Task: estimate the r2SCAN result for Ta2FeCo5Be2 (P4/mbm).
Answer: average volume per atom 11.3 Å³ per atom

Task: estimate the r2SCAN result for TlNb$_{12}$WO$_{33}$ (thallium niobium tungsten oxide) (Pmmm).
Answer: average volume per atom 15.2 Å³ per atom

Task: estimate the r2SCAN result for NbZr$_{16}$Hf$_3$Zn$_{19}$N$_{40}$ (Cm).
Answer: average volume per atom 12.3 Å³ per atom

Task: estimate the r²SCAN+rVV10 result for CaSnF$_6$ (calcium tin fluoride) (P-31c).
Answer: average volume per atom 15.0 Å³ per atom

Task: estimate the r²SCAN+rVV10 result for Cr$_3$Ti$_2$WO$_{16}$ (chromium titanium tungsten oxide) (P2$_1$/m).
Answer: average volume per atom 13.4 Å³ per atom

When BiTe (P-3m1) is measured, the volume is 33.89 Å³/atom (diffraction).
Q: What does r²SCAN+rVV10 give for BiTe (bismuth telluride) (P-3m1)?
A: The average volume per atom is 34.9 Å³ per atom.

Measurements on AgGaTe2 (I-42d) find a volume of 29.51 Å³/atom (diffraction).
Task: estimate the r2SCAN result for AgGaTe$_2$ (silver gallium telluride) (P-4m2).
Answer: average volume per atom 30.7 Å³ per atom

Q: What does r2SCAN give for Co$_2$La$_4$LiNaO$_{12}$ (P2$_1$/c)?
A: The average volume per atom is 11.8 Å³ per atom.